Simulation summary

[hybrid DFT (HSE06)] L12 Pt3Ag, Pb dopant on an Ag site (Pb_Ag), 25% Pb: DOS within ~0.4 eV of EF = 0.671 states/eV per atom
[hybrid DFT (HSE06)] ordered Ta0.5Nb0.5As1.25P0.75 in #8, neutral P vacancy (V_P) (next to 3 As, 3 Nb and 2 Ta), 36-atom cell: theoretical occupied-unoccupied gap = 0.000 eV
[DFT (r2SCAN)] ScHf2Zr4 (0001) surface in #166, 17.9 Å film: surface energy = 1.70 J/m^2
[AM05] Mg4YAg in #51, Ca dopant on a Mg site (Ca_Mg) (next to 2 Ag, 8 Mg and 2 Y), 1 in 16: DOS within ~0.4 eV of EF = 0.558 states/eV per atom
[DFT (PBEsol)] Ag2In, (001) film, about 12 Å thick ({0001} on the underlying hexagonal axes), with Au for the outermost In: work function φ = 4.82 eV
[hybrid DFT (HSE06)] Ti6Ni2N (100) surface in #12, 15.1 Å film: work function φ = 4.71 eV
[DFT (LDA)] Co in P6/mmm: DOS within ~0.2 eV of EF = 0.854 states/eV per atom, mean carrier speed at the Fermi energy = 3.079 10⁵ m/s, spin polarisation in the vicinity of the Fermi level = -44.03 %, max. atomic spin moment ms = 1.585 μB [expt.: Co (P63/mmc): ordered moment = 1.71 μB (powder, for Co)]
[PBEsol+DMFT] ScPtPdNi in Pmmm: largest paramagnetic-state d-shell local moment at long times = 0.335 μB, largest instantaneous d-electron local moment = 1.006 μB
[DFT (LDA)] wurtzite gallium nitride: V/N = 11.5 Å³ per atom [expt.: volume = 11.52 Å³/atom (diffraction)]
[HSE12s] CdZnTe2 in Pmc21, (010) surface, 7.7 Å film: E_vac − E_VBM = 5.77 eV
[hybrid DFT (HSE06)] PbCd2Se3 (010) surface in #15, 6.2 Å film: average nearest-neighbour interatomic distance = 2.765 Å, film thickness measured between the outermost atomic centers = 4.007 Å, smallest interatomic separation = 2.685 Å
[DFT (PBEsol)] BaNiAuP in #129: bulk modulus B0 = 74 GPa
[PET-OMAD-S (machine-learned potential)] IrPb in #63: V/N = 20.8 Å³ per atom [expt.: IrPb (P63/mmc): volume = 19.21 Å³/atom (diffraction)]
[optB88-vdW] InAu2Sb in #166 (remark: doubtful: it includes the strain energy of another functional's geometry): formation energy = 0.01 eV per atom
[vdW-DF-cx] Fe5Ge (11-20) surface in #164, 8.0 Å film: net spin moment = 1.86 μB/atom
[hybrid DFT (HSE06)] ordered Sr0.5Ca0.5BiO3 in #146: V/N = 15.3 Å³ per atom
[optB86b-vdW] In2GaN3 in #164: theoretical Eg (direct) = 0.610 eV
[DFT (PBEsol)] Sc2RuCo (110) surface in #123, 8.8 Å film: DOS within ~0.2 eV of EF = 1.036 states/eV per atom
[DFT (LDA)] CsRbAuCl in #160, Sr dopant on a Rb site (Sr_Rb), 1 in 7: theoretical maximum bandgap in the neighbourhood of the Fermi energy = 2.448 eV, theoretical occupied-unoccupied gap = 0.000 eV
[r²SCAN+D3(BJ)-ATM] AgS2 in #13, neutral interstitial O atom (O_i), 24-atom cell, S-rich: formation enthalpy = -0.79 eV
[hybrid DFT (HSE06)] PtPbAsO6 in #149, neutral interstitial H atom (H_i), 27-atom cell, from the pure elements (remark: doubtful: it includes the strain energy of another functional's geometry): formation enthalpy = -1.64 eV
[DFT (PBEsol)] TlMnAsI6 in #149, neutral As antisite on the I site (As_I), 27-atom cell: theoretical maximum bandgap in the neighbourhood of the Fermi energy = 0.348 eV, theoretical occupied-unoccupied gap = 0.348 eV
[vdW-DF3-opt1] Y2Rh2In (010) surface in #71, 8.7 Å film: DOS within ~0.2 eV of EF = 0.768 states/eV per atom
[hybrid DFT (HSE06)] ZrNi2Si2 in #139, Cu dopant on a Ni site (Cu_Ni), 1 in 10: DOS within ~0.4 eV of EF = 0.359 states/eV per atom